Computed values

DSH predicts that orthorhombic TeO3 [Pnna] has a calculated min. direct gap of 4.768 eV. HSE12s gives Pb3Se2Te [P21/m] a calculated band gap E_g of 0.86 eV. PBEsol on HSE06 bands + spin-orbit coupling predicts that hexagonal KZnP [P63/mmc] has a μ_n (directional avg., T = 300 K) of 375.0 cm²/Vs, an ab-plane electron mobility μ_e at T = 300 K of 433.6 cm²/Vs, a μ_e along c at 300 K of 257.9 cm²/Vs, an orientation-averaged mobility of holes at 300 K of 59.67 cm²/Vs, a hole drift mobility μ_p (⊥ c, T = 300 K) of 86.24 cm²/Vs and a hole mobility parallel to c at T = 300 K of 6.522 cm²/Vs. LAK gives rhombohedral CuSnBiTe [R3m] (remark: doubtful: it includes the strain energy of another functional's geometry) a formation energy from the elements of -0.04 eV atom⁻¹. WC predicts that trigonal Sb3GaP4 [P3m1] has a hole effective mass m_h* harmonically averaged over directions of 0.296 m_e. PBEsol gives rhombohedral Sc4In2YN7 [R3m] a static dielectric constant κ of 48.7. HSE06 gives rhombohedral Zn2STe [R3m] (+2% biaxial strain in the (10-10) plane) a calculated min. direct gap of 1.056 eV. MACE-MPA-0 (machine-learned potential) predicts that tetragonal Pb4CdS3Se2 [I4mm] has a formation energy from the elements of -0.53 eV atom⁻¹. LDA predicts that rhombohedral Cs2FCl [R-3m] has a volume of 30.1 Å3/atom. LDA gives cubic Ag3Ge [Pm-3m] (remark: without LO-TO splitting) a highest Γ-point phonon frequency of 169 cm^-1. M06-SX predicts that rhombohedral Ge9Si [R3m] has a calculated band gap E_g of 0.93 eV. r2SCAN+D3(BJ) predicts that trigonal TiPt2S2Se4 [P3m1] (-1% biaxial strain in the (0001) plane) has a frequency of the lowest Γ-point optical mode (negative values denote imaginary frequencies) of 25.48 cm^-1. PBEsol predicts that trigonal RbAgPtF6 [P312] has a static dielectric constant κ of 5.7. PBEsol gives monoclinic Mg2ZnCdTe4 [Pm] (-1.2% biaxial strain in the (001) plane) a frequency of the lowest Γ-point optical mode (negative values denote imaginary frequencies) of 29.07 cm^-1, a mean high-frequency relative permittivity of 6.976 and an orientationally averaged refractive index in the long-wavelength limit of 2.641. PBEsol predicts that monoclinic ZnCdOS [Cc] has a compression modulus of 93 GPa. HSE06 predicts that rhombohedral Ge5S4Te [R-3m] (remark: doubtful) has a hole effective mass m_h* harmonically averaged over directions of 0.043 m_e. r2SCAN+D3(BJ)-ATM predicts that Ti2Ge5C7 [R3m] has a volume of 12.2 Å3/atom. LDA gives rhombohedral ZrSHCl [R3m] (-2.4% uniaxial strain along [1-100]) an E_strained − E_unstrained of 5.470 meV/atom and a tension-positive uniaxial stress of -4.671 GPa. HSE06 gives orthorhombic Cd3Zn2Se2Te3 [Imm2] a longest center-to-vertex distance in the Te coordination polyhedron of 2.810 Å. PBEsol predicts that SrInGaSnO6 [R3] (on the lattice of SrAlInSnO6) has a frequency of the lowest Γ-point optical mode (negative values denote imaginary frequencies) of 129.6 cm^-1, a mean high-frequency relative permittivity of 4.488, an orientationally averaged refractive index in the long-wavelength limit of 2.119 and an extraordinary minus ordinary refractive index of -0.029. TASK predicts that trigonal CaMg2BiAs [P3m1] has a hole effective mass m_h* harmonically averaged over directions of 0.294 m_e. HSE06 gives rhombohedral NaAlPb2O6 [R3] (remark: doubtful) a hole effective mass m_h* harmonically averaged over directions of 3.007 m_e. PET-OMat-S+D3(BJ) (machine-learned potential) predicts that chalcopyrite CuGaSe2 [I-42d] (+2.25% biaxial strain in the (110) plane) has an E_strained − E_unstrained of 8.378 meV/atom and an average of the two in-plane principal stresses (tension taken as positive) of 2.704 GPa. PBEsol gives tetragonal CaRhNiGa2 [I-4m2] a compression modulus of 97 GPa. PBEsol predicts that Cd2HgZnTe4 [Pm] has a hole effective mass m_h* harmonically averaged over directions of 0.094 m_e, a modulus of rigidity (Hill average) of 15.43 GPa, a polycrystalline Young's modulus (Hill) of 41.35 GPa, a frequency of the highest optical mode at Γ in the computed cell of 172.7 cm^-1, a mixing energy relative to Cd3ZnTe4 and Hg3ZnTe4 in the Pm structure of 2.145 meV/atom and a Poisson's ratio (Hill) of 0.339. RPA@PBEsol gives tetragonal HfRh2Ni [P4/mmm] (remark: doubtful: it includes the strain energy of another functional's geometry) a formation energy from the elements of -0.68 eV atom⁻¹. vdW-DF gives AgSn2 [Fm-3m] (-1.6% biaxial strain in the (111) plane) (remark: doubtful) an avg. Fermi velocity v_F of 9.781 10⁵ m/s and an E_strained − E_unstrained of -4.118 meV/atom. MACE-MPA-0 (machine-learned potential) predicts that Sb2O2Se [I4/mmm] has a C11 of 134.4 GPa, a C12 of 86.78 GPa, a C13 of 43.64 GPa, a C33 of 126.9 GPa and a C44 of -19.29 GPa. r2SCAN predicts that orthorhombic Al2PSb [Pmc21] (at 4 GPa) has a lattice parameter a of 4.028 Å, a length of lattice vector b of 6.994 Å, a c-axis lattice parameter of 6.646 Å, a D_calc of 3.666 g/cc, a nearest-neighbor distance averaged over all atoms of 2.412 Å and a minimum first-shell distance around Al of 2.342 Å. r2SCAN+D4 gives spinel CdIn2O4 [Fd-3m] (-1% uniaxial strain along [001]) a volume of 13.8 Å3/atom. As measured, unstrained CdIn2O4 (Fd-3m) has a volume of 13.75 Å³/atom (diffraction). MVS gives CaTlSbBr5Cl [P1] a calculated band gap E_g of 3.14 eV. vdW-DF2 predicts that monoclinic LaNbS4 [P2/c] (remark: doubtful: it includes the strain energy of another functional's geometry) has a formation energy from the elements of -1.64 eV atom⁻¹.